DFT results

Task: estimate the HSE06@PBE result for Cd$_{2}$SSe in P$\bar{4}$m2, No. 115 (-1.2% isotropic strain within the (001) plane).
Answer: computed smallest direct gap 1.505 eV

Task: estimate the GGA-PBEsol result for CsNS in Amm2.
Answer: lowest optical phonon at the zone centre (negative if imaginary) 97.11 cm⁻¹

Task: estimate the SCAN result for La$_{3}$YSc$_{4}$O$_{12}$ in Im$\bar{3}$m, No. 229 (remark: doubtful: it includes the strain energy of another functional's geometry).
Answer: energy of formation -3.66 eV per atom

Q: What does PET-OMAD-S (machine-learned potential) give for Ti$_{3}$W$_{3}$Zn$_{4}$ in Amm2, No. 38?
A: The volume is 14.8 Å³ per atom.

Task: estimate the GGA-PBE result for SnGeO4 in P21/c (+2% biaxial strain in the (001) plane).
Answer: mean electron mass 0.17 electron masses

Q: What does GGA-PBE give for Rb$_{2}$NbPAs in Immm, No. 71?
A: The density of states at the Fermi level is 1.809 states/eV per atom.

Q: What does LDA give for Cs2LiGaH4F2 in C2/m (+2% uniaxial strain along [001], other dimensions held)?
A: The energy relative to the unstrained cell is 1.327 meV/atom and the uniaxial stress, positive in tension is 1.399 GPa.

Task: estimate the rev-vdW-DF2 result for GeSb$_{2}$S$_{4}$ in R3m, No. 160 (-0.8% isotropic strain within the (0001) plane).
Answer: energy relative to the unstrained cell 0.966 meV/atom and mean in-plane stress, positive in tension -0.801 GPa

Task: estimate the HSEsol result for a freestanding sheet of BN (under an in-plane biaxial strain of +1.5%).
Answer: computed band gap 5.81 eV

Q: What does LDA give for PtCo$_{3}$Ti$_{2}$Si$_{2}$ in Pm, No. 6 (remark: doubtful: it includes the strain energy of another functional's geometry)?
A: The energy of formation is -0.54 eV per atom.

Q: What does rev-vdW-DF2 give for MoReTe$_{4}$ in P$\bar{6}$m2, No. 187?
A: The energy of formation is -0.01 eV per atom.

Measurements on unstrained CdGa2S4 (thiogallate, I-4) find a smallest direct gap of 3.25 eV (300 K, forbidden transition, optical).
Q: What does HSE06@PBE give for defect chalcopyrite CdGa2S4 in I-4 (+3% uniaxial strain along [100])?
A: The computed smallest direct gap is 3.086 eV.

Experimentally, GaAs (phase not stated) has a band gap of 1.42 eV (298 K, direct, intrinsic).
Task: estimate the GGA-PBE result for wurtzite GaAs in P6$_{3}$mc, No. 186.
Answer: computed band gap 0.15 eV

Task: estimate the MACE-MPA-0 (machine-learned potential) result for V$_{2}$SeTe in C2/m, No. 12.
Answer: lowest optical phonon at the zone centre (negative if imaginary) -47.84 cm⁻¹

Q: What does WC give for LaYGa2O6 in P3m1 (remark: doubtful: it includes the strain energy of another functional's geometry)?
A: The energy of formation is -2.48 eV per atom.

In the lab, TiO2 (P42/mnm) shows a bulk modulus of 222 GPa (rutile, 298 K).
Task: estimate the rigid-ion Morse (force field) result for rutile (TiO$_{2}$).
Answer: bulk modulus 227 GPa

Q: What does GGA-PBE give for Co$_{6}$HfZr$_{2}$Si$_{6}$ in C2/m, No. 12 (uniaxially strained by -1.5% along [100])?
A: The lattice constant a is 10.19 Å, the lattice constant b is 3.755 Å, the lattice constant c is 11.24 Å, the density is 7.301 g/cm³, the mean distance to the nearest neighbour is 2.361 Å and the shortest distance from Si to its first shell of neighbours is 2.228 Å.

Q: What does GGA-PBE give for a freestanding sheet of Sn$_{2}$VSe$_{6}$?
A: The lattice constant a is 3.665 Å, the lattice constant b is 20.03 Å, the mean distance to the nearest neighbour is 2.605 Å, the height between the outermost atoms is 3.293 Å, the shortest distance from Se to its first shell of neighbours is 2.508 Å and the longest distance from Se to its first shell of neighbours is 2.780 Å.

When unstrained NaInSe2 (R-3m) is measured, the volume is 23.79 Å³/atom (diffraction).
Q: What does PET-OMat-S+D3(BJ) (machine-learned potential) give for NaInSe$_{2}$ in R$\bar{3}$m, No. 166 (uniaxially strained by -1.2% along [1$\bar{1}$00])?
A: The volume is 23.5 Å³ per atom.

Task: estimate the LDA result for a freestanding sheet of SnBiSbTe$_{4}$ (in-plane uniaxial ε = +1%, ⊥ shortest lattice translation).
Answer: hole mass (harmonic mean over directions) 0.690 m_e

Q: What does PBE+D3(BJ) give for In$_{3}$GaTe$_{2}$Se$_{2}$ in P3m1, No. 156 (remark: without LO-TO splitting)?
A: The top optical phonon is 245 cm⁻¹.

Measurements on MnSnTa2O8 (wodginite, C2/c) find a density of 7.69 g/cm³ (single crystal, natural mineral).
Q: What does GGA-PBEsol give for MnSnTa$_{2}$O$_{8}$ in C2/m, No. 12 (ferromagnetically ordered)?
A: The lattice constant a is 8.793 Å, the lattice constant b is 5.944 Å, the lattice constant c is 6.606 Å, the density is 6.389 g/cm³, the mean distance to the nearest neighbour is 1.879 Å and the β of the conventional cell is 92.69 °.

Q: What does EAM (force field) give for Fe2CoNi in P4/mmm (remark: without LO-TO splitting)?
A: The top optical phonon is 297 cm⁻¹.

In the lab, CrSb (P63/mmc) shows an ordered moment of 2.48 μB (for Cr, give or take 0.13, at 1.5 K, by neutron diffraction, on a single crystal).
Task: estimate the r²SCAN result for NiAs-type CrSb in P63/mmc.
Answer: density of states within about 0.2 eV of the Fermi level 0.395 states/eV per atom, mean Fermi velocity 5.432 10⁵ m/s, spin polarisation near the Fermi level 52.40 % and largest spin moment on one atom 3.219 μB

Task: estimate the r²SCAN result for Ag3NO4 in P-43n.
Answer: density 6.668 g/cm³, mean distance to the nearest neighbour 1.755 Å, lattice constant a 5.848 Å and mean distance from the N site to its 4 nearest neighbours 1.392 Å

Task: estimate the MACE-MPA-0 (machine-learned potential) result for CaPbTi$_{2}$O$_{6}$ in Pmm2, No. 25.
Answer: shear modulus (Hill average) 41.97 GPa, Young's modulus (Hill average) 106.8 GPa, Poisson's ratio (Hill average) 0.272, longitudinal speed of sound in a polycrystal 5.035 km/s, transverse speed of sound in a polycrystal 2.818 km/s and elastic Debye temperature 389.4 K

Task: estimate the Stillinger-Weber (force field) result for Zn$_{7}$S$_{2}$Se$_{5}$ in R3m, No. 160 (remark: without LO-TO splitting).
Answer: top optical phonon 455 cm⁻¹

Q: What does PET-OMat-S (machine-learned potential) give for SnSi$_{3}$O$_{8}$ in Cmmm, No. 65?
A: The volume is 9.1 Å³ per atom.

Q: What does GGA-PBE give for YScAlN3 in I4mm?
A: The energy of formation is -1.38 eV per atom.

Q: What does GFN1-xTB (tight binding) give for HfGeSi4N8 in R3m (remark: without LO-TO splitting)?
A: The top optical phonon is 737 cm⁻¹.

Task: estimate the GGA-PBEsol result for Pd3Ag3Sn2 in Pmm2.
Answer: density 10.93 g/cm³, mean distance to the nearest neighbour 2.839 Å, lattice constant a 4.618 Å, lattice constant b 5.821 Å, lattice constant c 4.974 Å and mean distance from the Pd site to its 12 nearest neighbours 2.868 Å

Task: estimate the LDA result for Cu$_{2}$SSe in P3m1, No. 156 (-1.5% axial strain along [11$\bar{2}$0] at fixed cross-section).
Answer: density of states within about 0.4 eV of the Fermi level 0.321 states/eV per atom